DFT results

RPBE gives Pd [Fm-3m] an effective isotropic shear modulus μ of 42.3 GPa, a polycrystalline elastic modulus E of 116 GPa, a Poisson coefficient ν in the isotropic approximation of 0.368, an elastic stiffness constant C11 of 175 GPa, an elastic stiffness constant C12 of 132 GPa and an elastic stiffness constant C13 of 132 GPa. When it is measured, the shear modulus is 48.3 GPa, the Young's modulus is 123 GPa (polycrystal, conventional grain size), the Poisson's ratio is 0.39 (fcc), the C11 is 227.1 GPa (single crystal, 300 K) and the C12 is 176 GPa (fcc, 298 K).

vdW-DF3-opt2 gives zircon-type holmium orthovanadate a bulk elastic modulus of 143 GPa. In experiments on it, the bulk modulus is 143 GPa (powder, high-pressure X-ray diffraction in argon).

SCAN gives dimolybdenum nitride [I41/amd, #141] a cell volume per atom of 11.9 Å3/atom. Measurements on it find a volume of 11.76 Å³/atom (diffraction).

BLYP predicts that Hg7InS6Cl5 [P-1, #2] (remark: it relaxed far from the starting structure) has a formation enthalpy of -0.35 eV/atom.

G0W0@r2SCAN gives rock-salt barium selenide [Fm-3m, #225] (cell and ions relaxed in r2SCAN+rVV10) a calculated lowest direct bandgap of 3.77 eV. Experimentally, it has a smallest direct gap of 3.66 eV (NaCl type, single crystal, 2 K, direct gap at X point).

BEEF-vdW gives γ′-tetrairon nitride [Pm-3m, #221] a cell parameter a of 3.816 angstrom. Measurements on Fe4N (Pm-3m) find a = 3.795 Å (antiperovskite, bulk).

G0W0@HSE06 gives orthorhombic silver(I) chromate (structure relaxed at the r²SCAN level) a calculated lowest direct bandgap of 2.73 eV.

MS2 gives SrSn2Se4 [Fdd2, #43] (remark: it relaxed far from the starting structure) a calculated lowest direct bandgap of 1.49 eV.

revTPSS gives tetragonal strontium molybdate (remark: without LO-TO splitting) a top zone-centre optical mode of 877 cm^-1. In experiments on it, the highest zone-centre phonon is 886 cm⁻¹ (powder, FT-Raman).

PBE0 gives CsErZnSe3 [Cmcm, #63] (remark: 4f levels left out) a calculated electronic band gap of 3.82 eV. Experimentally, it has an optical gap of 2.56 eV (for the face normal to the 10.9 Å axis, at an unstated temperature, by optical absorption, on a single crystal).

LAK predicts that manganese aluminum oxide spinel [Fd-3m, #227] (remark: in its own antiferromagnetic order) has a magnetization M of 0.00 μB per atom.

r2SCAN+D4 predicts that Fe2P-type Pt2Ge [P-62m] has a cell parameter a of 6.707 angstrom and a length of lattice vector c of 3.543 angstrom. Experiment gives it a = 6.68, c = 3.53 Å (Fe2P type).

BLYP gives HgSb4S8 [C2/c] (remark: it relaxed far from the starting structure) a calculated electronic band gap of 1.79 eV. As measured, it has a band gap of 1.68 eV (powder, diffuse reflectance absorption edge).

RPBE gives half-Heusler HfCoSb a cell volume per atom of 19.1 Å3/atom.

LAK predicts that Ag7PbP3S12 [P21/c] (remark: it relaxed far from the starting structure) has a cell volume per atom of 23.7 Å3/atom. Measurements on it find a volume of 21.37 Å³/atom (293 K, diffraction).

BLYP gives CaTe2O5 [P21/c, #14] (remark: of the electrons alone, at long wavelengths) an optical refractive index of 1.85 and an optical birefringence of 0.198.

B3LYP predicts that YMO [P63cm, #185] (geometry: r2SCAN+U) has a calculated electronic band gap of 2.89 eV. In the lab, it shows an optical gap of 1.35 eV (powder, absorption edge).

RPBE predicts that layered perovskite strontium pyroniobate [Cmc21, #36] has a cell parameter a of 3.977 angstrom, a cell parameter along the b axis of 27.616 angstrom and a length of lattice vector c of 5.935 angstrom. In the lab, it shows a = 3.933, b = 26.726, c = 5.683 Å (diffraction, on the paper's own axes).

vdW-DF3-opt2 gives Ba2B6O9(OH)4 [P21] a cell parameter a of 6.805 angstrom, a cell parameter along the b axis of 8.719 angstrom, a length of lattice vector c of 8.428 angstrom and a ∠(a, c) of 100.73 degrees.

AM05 predicts that scheelite-type CaMoO4 [I41/a] has an effective isotropic shear modulus μ of 34.9 GPa, a polycrystalline elastic modulus E of 90.6 GPa, a Poisson coefficient ν in the isotropic approximation of 0.299, an elastic stiffness constant C11 of 135 GPa, an elastic stiffness constant C12 of 56.2 GPa and an elastic stiffness constant C13 of 45.5 GPa. In the lab, CaMoO4 (I41/a) shows a shear modulus of 39.84 GPa (293 K, Hill average from single-crystal elastic constants), a Young's modulus of 103 GPa, a Poisson's ratio of 0.29, a C11 of 144.7 GPa (tetragonal, single crystal, 298 K), a C12 of 64.8 GPa (single crystal, 293 K) and a C13 of 44.8 GPa (single crystal, 293 K).

PBE+D3 gives α-cobalt iodide a cell parameter a of 3.854 angstrom and a length of lattice vector c of 6.148 angstrom. Experimentally, it has a = 3.96 Å.

MS2 predicts that delafossite silver indium oxide has a cell parameter a of 3.279 angstrom and a length of lattice vector c of 18.930 angstrom. Experiment gives it a = 3.277, c = 18.878 Å (diffraction).

HSE06+D3 predicts that Sc3CrO6 [R-3] has a calculated electronic band gap of 5.01 eV.

HSE06+D3 predicts that lithium fluoride has an elastic stiffness constant C33 of 153 GPa, an elastic stiffness constant C44 of 71.1 GPa and an elastic stiffness constant C66 of 71.1 GPa. As measured, LiF (Fm-3m) has a C44 of 63 GPa (rock-salt, single crystal, 293 K).